DFT results

When IrNiSi4 [R-3m] is calculated with OFR2, the mean atomic volume is 14.2 Å³ per atom.

Experiment gives Mg2Sb2Sr (P-3m1) a volume of 29.96 Å³/atom (diffraction). When Mg2Sb2Sr [P-3m1] is calculated with PET-OMat-S (machine-learned potential), the mean atomic volume is 30.8 Å³ per atom.

We ran r²SCAN on ordered CaSe0.5Te0.5 [P4/mmm] and found that its mean atomic volume is 29.6 Å³ per atom.

When Zn2PtO4 [Cmmm] is calculated with r²SCAN, the mean atomic volume is 11.4 Å³ per atom.

We ran r²SCAN on PbSr4Te5 [I4/m] and found that its mean atomic volume is 37.2 Å³ per atom.

When PdAuZn [Cm] is calculated with HSE06, the mean atomic volume is 15.5 Å³ per atom.

When C2Ta3Ti [Pm] is calculated with PBEsol, the mean atomic volume is 13.4 Å³ per atom.

When Pb4SeS2Te [C2/m] is calculated with HSEsol, the mean atomic volume is 28.1 Å³ per atom.

We ran PBEsol on SrCa2NSb [P4/mmm] and found that its mean atomic volume is 23.8 Å³ per atom.

We ran HSE06 on AgAu2In6Ni3 [R-3] and found that its mean atomic volume is 19.9 Å³ per atom.

We ran SCAN+rVV10 on Ba2Ge2RhRu [P-4m2] and found that its mean atomic volume is 25.8 Å³ per atom.

When CMo2Si2Sr [P4/mmm] is calculated with r²SCAN, the mean atomic volume is 16.5 Å³ per atom.